Calculated properties

Crystal & Symmetry & System & Functional & Remark & Highest zone-center phonon frequency [cm⁻¹] & experiment \\
\hline
L12 AuCu3 & Pm-3m & - & GGA-PBE & without LO-TO splitting & 203 & - \\
Ca2TiSnO6 & I4/m & - & LDA & without LO-TO splitting & 822 & - \\
Sc3AlN & Pm-3m & - & PET-OMat-S (machine-learned potential) & without LO-TO splitting & 496 & - \\
Al$_2$NP & P-4m2 & - & PET-OMAD-S (machine-learned potential) & without LO-TO splitting & 534 & - \\
LiGaF4 & P-43m & - & PET-MAD-S 1.6 (machine-learned potential) & without LO-TO splitting & 650 & - \\
CdBeF$_4$ & Cmmm & - & PET-MAD-S 1.6 (machine-learned potential) & without LO-TO splitting & 815 & - \\
Sn3SeTe2 & P-3m1 & -2.25% biaxial strain in the (0001) plane, other dimensions held & GGA-PBE & without LO-TO splitting & 146 & - \\
Zr$_3$Si$_3$N$_8$ & Pm & - & PET-MAD-S 1.6 (machine-learned potential) & without LO-TO splitting & 1030 & - \\
In4Se3S & P3m1 & - & MACE-MPA-0+D3(BJ) (machine-learned potential) & without LO-TO splitting & 268 & - \\
CuAu-ordered InGaSb2 & P-4m2 & - & LDA & without LO-TO splitting & 206 & - \\
AlIn$_3$P$_4$ & P-43m & [110] axis strained uniaxially by +2% & r²SCAN & without LO-TO splitting & 394 & - \\
2H-silver indium oxide & - & -3% biaxial strain parallel to (0001), zero out-of-plane strain & GGA-PBE & without LO-TO splitting & 646 & unstrained AgInO2 (3-layer polytype, R-3m): highest zone-centre phonon 614 cm⁻¹ (powder, Raman) \\
Ru$_2$Co$_3$Ni$_5$ & P-6m2 & - & SevenNet-0 (machine-learned potential) & without LO-TO splitting & 310 & - \\
MgSnZn$_2$O$_4$ & P-42m & external pressure of 4 GPa & MACE-MPA-0+D3(BJ) (machine-learned potential) & without LO-TO splitting & 482 & - \\
Ti3Se2O4 & C2 & - & MACE-MPA-0 (machine-learned potential) & without LO-TO splitting & 734 & - \\
WMoS$_2$Se$_2$ & - & 2D sheet, uniaxial Δa/a$_0$ = +1.6%, with a the shortest lattice vector & Stillinger-Weber (force field) & without LO-TO splitting & 466 & - \\
Ta$_3$NbC$_4$ & Pm-3m & - & SevenNet-l3i5 (machine-learned potential) & without LO-TO splitting & 530 & - \\
Sc$_4$AlN$_5$ & I4/mmm & external pressure of 7.5 GPa & GGA-PBE & without LO-TO splitting & 767 & - \\
Nb$_3$VC$_2$N$_2$ & Cm & - & PET-OMat-S (machine-learned potential) & without LO-TO splitting & 641 & - \\
Ba$_2$ZrTiO$_6$ & Amm2 & ε$_{biax}$ = +1% in the (100) plane & rigid-ion Morse (force field) & doubtful; without LO-TO splitting & 820 & - \\
SnGeSi$_2$O$_8$ & Immm & - & rigid-ion Morse (force field) & without LO-TO splitting & 1022 & - \\
1T-platinum diselenide & P-3m1 & uniaxially strained by +2.4% along [1-100], zero transverse strain & PBE+D3(BJ) & without LO-TO splitting & 213 & - \\
vacancy-ordered double perovskite Rb2SnCl6 & Fm-3m & +3% uniaxial strain along [110], other dimensions held & r²SCAN & without LO-TO splitting & 305 & unstrained Rb2SnCl6 (Fm-3m): highest zone-centre phonon 318.2 cm⁻¹ (single crystal, 295 K, Raman) \\
4H-Ge & P63/mmc & +0.75% biaxial strain in the (0001) plane & GGA-PBE & without LO-TO splitting & 281 & unstrained Ge (diamond, Fd-3m): highest zone-centre phonon 300.7 cm⁻¹ (single crystal, 298 K, Raman scattering) \\